Computed values

NbPd2Al [P4/mmm, tetragonal] (under 8 GPa pressure) was studied in LDA, where its average volume per atom equals 14.0 Å^3/atom.
ordered In1.5Al0.5S3 [Cm, monoclinic] (+1.2% shear, axes [100] and [010]) was studied in HSE06+D3(BJ) (remark: doubtful: the cells may differ in a second way, such as a distortion that only some of them made, so their differences needn't come from the stated change), where its calculated direct gap E_g,dir equals 1.845 eV, its E_strained − E_unstrained equals -0.558 meV per atom and its σ_shear equals 0.123 GPa.
Within HSE06, MgTiIrGa [F-43m, cubic] (under uniaxial strain of +1% in the [111] direction) is found to have a calculated band-gap energy of 1.61 eV.
ordered InSbSe0.5S0.5Te2 [Cm, monoclinic] was studied in PET-MAD-S 1.6+D3(BJ) (machine-learned potential), where its G_H equals 15.12 GPa, its E_VRH equals 38.57 GPa, its maximum phonon frequency at Γ (simulation cell) equals 215.7 cm-1, its ΔE_mix vs. C2/m InSbSeTe2 and C2/m InSbSTe2 equals 3.014 meV per atom and its Poisson's ratio from the Hill-averaged bulk and shear moduli equals 0.276.
PbSiO4 [P2/c, monoclinic] was studied in PET-OMat-S (machine-learned potential), where its average volume per atom equals 10.9 Å^3/atom.
Within LDA, BiSbTe3 [C2/m, monoclinic] is found to have a ΔE_f of -0.15 eV/atom.
Within MACE-MPA-0 (machine-learned potential), LaAu4In [F-43m, cubic] (remark: without LO-TO splitting) is found to have a highest Γ-point phonon frequency of 171 cm-1.
Pt2NiAl [P4/mmm, tetragonal] was studied in r²SCAN+rVV10, where its ΔE_f equals -0.68 eV/atom.
SrZn2AlSi [Imm2, orthorhombic] was studied in PBEsol, where its ΔE_f equals -0.34 eV/atom.
Ta4Ni3 [P6/mmm, hexagonal] was studied in PET-OMat-S (machine-learned potential), where its compression modulus equals 199 GPa.
Within PBEsol, ordered CuZn0.5Cd0.5VO4 [C2/m, monoclinic] (ε_biax = +4.5% in the (001) plane, all other strains zero) (remark: doubtful) is found to have a mean electronic dielectric constant ε_∞ of 6.464 and a static refractive index n(0) averaged over directions of 2.542.
Sc2SbTe [R-3m, rhombohedral] was studied in PBEsol, where its near-Fermi-level density of states (DOS, window half-width ≈ 0.2 eV) equals 0.508 states/eV per atom, its ⟨v_F⟩ equals 5.006 10⁵ m/s, its G_H equals 38.62 GPa, its E_VRH equals 97.80 GPa, its C11 equals 119.2 GPa and its C12 equals 37.82 GPa.
Within PET-OMat-S (machine-learned potential), Fe3Co2Ni [P2/m] is found to have an average volume per atom of 11.4 Å^3/atom.
MoNiCu2 [P4mm, tetragonal] was studied in MS-B86bl (remark: doubtful: it includes the strain energy of another functional's geometry), where its ΔE_f equals 0.07 eV/atom.
Within HSE06, Sr2AgCuAs2 [P-6m2] is found to have a ΔE_f of -0.90 eV/atom.
BaSb2Al2O7 [R32, rhombohedral] (under uniaxial strain of +2.4% in the [11-20] direction) was studied in r²SCAN (remark: without LO-TO splitting), where its highest Γ-point phonon frequency equals 998 cm-1.
Zn2Pb2SnS5 [R3m, rhombohedral] was studied in PET-OMat-S+D3(BJ) (machine-learned potential), where its ΔE_f equals -0.58 eV/atom.
TaRuAs [F-43m, cubic] was studied in r²SCAN, where its frequency of the lowest Γ-point optical mode (negative values denote imaginary frequencies) equals 179.3 cm-1, its average κ_L at 300 K equals 27.87 W/m·K and its orientation-averaged phonon thermal conductivity at 300 K for isotopically pure material equals 28.48 W/m·K.
Cu2CdSiS4 [Pc, monoclinic] was studied in HSE06, where its calculated band-gap energy equals 2.54 eV. Experiment gives Cu2CdSiS4 (wurtz-stannite, Pmn21) a band gap of 2.45 eV (300 K, indirect).
SrAgSi3 [I4mm, tetragonal] was studied in MACE-MPA-0 (machine-learned potential), where its C44 equals 34.68 GPa, its Poisson's ratio from the Hill-averaged bulk and shear moduli equals 0.345, its aggregate compressional wave velocity V_P equals 4.560 km s⁻¹, its aggregate shear-wave velocity V_S equals 2.219 km s⁻¹ and its elastic Debye temperature θ_D equals 273.9 K.
Within PBEsol, CaMgSe2 [P4/mmm] is found to have a hole conductivity effective mass (directional harmonic mean) of 0.315 m₀, a G_H of 37.53 GPa, an E_VRH of 92.47 GPa, a C11 of 106.2 GPa and a C12 of 41.29 GPa.
delta′-niobium nitride (under uniaxial strain of -0.8% in the [0001] direction) was studied in HSE12, where its average volume per atom equals 10.4 Å^3/atom. Experimentally, unstrained NbN (P63/mmc) has a volume of 10.55 Å³/atom (diffraction).
ScPt2Zn2Ga2 [R-3m] was studied in HSE06 (remark: doubtful: it includes the strain energy of another functional's geometry), where its ΔE_f equals -0.83 eV/atom.
SrCa2Ga [P4/mmm, tetragonal] was studied in HSE06, where its frequency of the lowest Γ-point optical mode (negative values denote imaginary frequencies) equals 57.97 cm-1.